{"compound": "Cu2Ag2SO", "space_group": "No. 35", "method": "BLYP", "mean atomic volume [Å³ per atom]": 20.6}
{"compound": "MnSeO3", "space_group": "Pnma", "method": "DFT-PBEsol", "remark": "not the ground state", "mean atomic volume [Å³ per atom]": 12.0, "experiment": "volume 12.33 Å³/atom (diffraction)"}
{"compound": "Sr2BrCl2I", "space_group": "No. 187", "method": "DFT (r2SCAN)", "mean atomic volume [Å³ per atom]": 44.3}
{"compound": "scandium aluminate", "space_group": "No. 161", "method": "rigid-ion Morse (force field)", "mean atomic volume [Å³ per atom]": 10.0, "experiment": "ScAlO3 (Pnma): volume 9.30 Å³/atom (283 K, diffraction)"}
{"compound": "beta-thorium(IV) chloride", "method": "r²SCAN+D3(BJ)-ATM", "mean atomic volume [Å³ per atom]": 27.2, "experiment": "volume 26.98 Å³/atom (diffraction)"}
{"compound": "Hf2ZrTiO8", "space_group": "No. 21", "method": "DFT-PBEsol", "mean atomic volume [Å³ per atom]": 13.3}
{"compound": "copper", "space_group": "No. 225", "method": "PET-MAD-S 1.6 (machine-learned potential)", "mean atomic volume [Å³ per atom]": 11.5, "experiment": "volume 11.81 Å³/atom (diffraction)"}
{"compound": "SiC", "space_group": "P3m1", "method": "Tersoff (force field)", "mean atomic volume [Å³ per atom]": 10.5, "experiment": "SiC (R3m): volume 10.35 Å³/atom (diffraction)"}
{"compound": "Eu2Pt2Al5Ga", "space_group": "No. 38", "method": "DFT-PBEsol", "mean atomic volume [Å³ per atom]": 19.4}
{"compound": "CdHg2S3", "space_group": "P3m1", "method": "DFT-PBEsol", "mean atomic volume [Å³ per atom]": 25.3}
{"compound": "ZrTi3Li4", "space_group": "I4mm", "method": "PW91", "mean atomic volume [Å³ per atom]": 19.1}
{"compound": "columbite-type stannic oxide", "method": "DFT-PBEsol", "mean atomic volume [Å³ per atom]": 12.0, "experiment": "SnO2 (P42/mnm): volume 11.92 Å³/atom (diffraction)"}